HfSnGe4Si2O16 [C2/m] by PBEsol → volume 9.7 Å³/atom
cubic Rh [Fm-3m] by LAK → volume 14.5 Å³/atom [expt.: volume = 13.75 Å³/atom (diffraction)]
trigonal HgCdTe2 [P3m1], P3m1 order with 50% unlike pairs by Stillinger-Weber (force field) → energy measured from that of the P3m1 ordering with an unlike-pair fraction of 38% 0.000 meV/atom
tetragonal GeHf5N8 [I-4] by LDA (remark: without LO-TO splitting) → maximum zone-center phonon frequency (no LO-TO splitting) 794 cm^-1
LiBaAs [P-6m2], -2.4% biaxial strain in the (0001) plane by PBEsol → volume 25.3 Å³/atom
trigonal SnMoS2Se2 [P3m1], on the lattice of ZrSnS2Se2 by rev-vdW-DF2 → average DOS within approximately ±0.4 eV of the Fermi level 0.617 states/eV per atom, spin polarisation in the vicinity of the Fermi level 10.78 %, largest on-site spin moment 0.800 μ_B
MgZnAl4O8 [F-43m], +0.75% biaxial strain in the (001) plane by SevenNet-l3i5 (machine-learned potential) → volume 9.8 Å³/atom
α-Fe by CHGNet 0.3.0 (machine-learned potential) → compression modulus 109 GPa [expt.: bulk modulus = 168 GPa (α, 300 K)]
monoclinic ZrCl4 [P2/c], -1.5% uniaxial strain along [010] by PBE+D3(BJ) → a-axis lattice constant 6.359 Å, b-axis length 7.296 Å, c 6.232 Å, ρ_calc 2.832 g/cm^3, average distance from each atom to its closest neighbor 2.396 Å, minimum first-shell distance around Zr 2.325 Å [expt.: ZrCl4 (P2/c): a = 6.361, b = 7.407, c = 6.256 Å (X-ray diffraction, on the paper's own axes); unstrained ZrCl4 (P2/c): density = 2.8 g/cm³ (298 K)]
rhombohedral Ge2SSe [R-3m], at 0.5 GPa by PBEsol → ΔV/V -0.687 %
rock-salt SnSb [Fm-3m] by SevenNet-l3i5 (machine-learned potential) → volume 29.7 Å³/atom [expt.: volume = 28.79 Å³/atom (diffraction)]
monoclinic Mo2W2Se7Te [Pm], -0.75% biaxial strain in the (100) plane by GFN1-xTB (tight binding) (remark: doubtful: it relaxed to a cell whose proportions differ from the given one's by over 8%) → computed energy gap 0.98 eV
ε-InSe by PBE+D3(BJ) → a-axis lattice constant 4.024 Å, c 16.56 Å, ρ_calc 5.543 g/cm^3, average distance from each atom to its closest neighbor 2.655 Å, minimum first-shell distance around Se 2.655 Å, longest center-to-vertex distance in the Se coordination polyhedron 2.656 Å [expt.: a = 4.005, c = 16.64 Å (X-ray diffraction); InSe (rhombohedral, R3m): density = 5.59 g/cm³]
monoclinic SnMg2GeO6 [Cm], -1.5% biaxial strain in the (100) plane, other dimensions held by PET-OMat-S (machine-learned potential) → E(ε) − E(0) 4.797 meV/atom, avg. in-plane stress (+ = tension) -4.332 GPa
trigonal SnHfSSe3 [P3m1] by PBE+D3(BJ) → volume 24.1 Å³/atom
rhombohedral CrNaSe2 [R-3m] by PBE → net magnetization 0.75 μB/atom [expt.: saturation moment per atom = 0.75 μB (single crystal, in a saturating field, 2 K, SQUID magnetometry)]
4H-ZnS by HSE06@PBE → computed energy gap 3.35 eV [expt.: band gap = 3.85 eV (4H)]
PtNi3AuZn3 [P-4m2], -0.8% biaxial strain in the (100) plane by PBE → volume 13.3 Å³/atom
Ba2LaCu3O7 [Pmmm], +1% biaxial strain in the (001) plane by PET-MAD-S 1.6 (machine-learned potential) → E(ε) − E(0) 2.230 meV/atom, avg. in-plane stress (+ = tension) 2.580 GPa
orthorhombic PtPd2Fe [Pmmm] by r2SCAN+rVV10 → average DOS within approximately ±0.2 eV of the Fermi level 0.744 states/eV per atom, mean magnitude of the group velocity on the Fermi surface 3.883 10⁵ m/s, spin polarisation in the vicinity of the Fermi level -49.16 %, largest on-site spin moment 3.399 μ_B
trigonal Zn4Hg2Se3Te3 [P3m1], +6.75% shear strain between [11-20] and [0001] by PBEsol → lowest ω_opt(Γ) (< 0 if imaginary) 18.70 cm^-1
trigonal Mg2SSe [P3m1], at 1 GPa by PBE → ΔV/V -1.909 %
cubic FePt [Pm-3m] by LDA (remark: not the ground state) → volume 13.2 Å³/atom [expt.: FePt (P4/mmm): volume = 13.80 Å³/atom (diffraction)]
NiSe, 2D slab by revPBE → average DOS within approximately ±0.2 eV of the Fermi level 1.267 states/eV per atom